Simulation summary

| formula | symmetry | system | theory | remark | result | experiment |
|---|---|---|---|---|---|---|
| SnGa8GeO16 | P-1, no. 2 | biaxial ε_∥ = -1%, (010) plane | SCAN | - | effective mass of electrons 0.27 m_0 | - |
| K2SeO | P6_3mc, no. 186 | - | HSE06 | - | calculated band gap 2.26 eV | - |
| face-centered cubic nickel | - | - | r2SCAN | - | electronic DOS in a window of about ±0.2 eV centered on the Fermi energy 1.375 states/eV per atom; average electron speed at the Fermi level 3.319 10⁵ m/s; spin polarization near the Fermi level -79.74 %; maximum site-projected spin moment 0.762 μB | ordered moment = 0.6 μB (for Ni, reduced to saturation at 0 K) |
| In2NiCo3 | Amm2, no. 38 | - | PBEsol | - | electronic DOS in a window of about ±0.2 eV centered on the Fermi energy 1.355 states/eV per atom; spin polarization near the Fermi level -65.86 %; maximum site-projected spin moment 1.452 μB | - |
| Pb3Co9Pr3Si2 | P-62m, no. 189 | - | PBE | - | formation enthalpy -0.06 eV/atom | - |
| Sn2Ni2TiHf | Pmn2_1, no. 31 | biaxial ε_∥ = +4.5%, (100) plane | PBE | - | maximum distance from Hf to its first-shell neighbors 2.758 Å; ε_⊥ (normal to the (100) plane) -3.173 % | - |
| Ti4Hf2CN | P-3m1 | - | r2SCAN | - | mean atomic volume 15.0 Å3/atom | - |
| Al3B5N8 | Imm2 | - | vdW-DF-C09 | doubtful | orientationally averaged effective hole mass (harmonic average) 1.143 m_0 | - |
| Si2C3 | R3m | at 12 GPa | PBEsol | - | ΔV/V -5.253 % | - |
| GaInN2 | P3m1, no. 156 | - | PBEsol | - | calculated minimum direct band gap 0.309 eV | In0.5Ga0.5N (alloy, wurtzite, P63mc): band gap = 1.75 eV (film, 295 K, optical absorption) |
| RuSTe | Cm, no. 8 | +2% biaxial strain parallel to (001), zero out-of-plane strain | PBEsol | - | electronic DOS in a window of about ±0.2 eV centered on the Fermi energy 0.583 states/eV per atom; E(ε) − E(0) 12.30 meV atom⁻¹; mean in-plane stress (negative in compression) 4.912 GPa | - |
| Ba2SiGeF12 | C2/m, no. 12 | - | PBEsol | - | density 4.656 g/cm3; mean NN distance 1.892 Å; a 6.293 Å; cell length b 7.284 Å; unit-cell parameter c 9.631 Å; conventional unit cell angle β 102.9 degrees | - |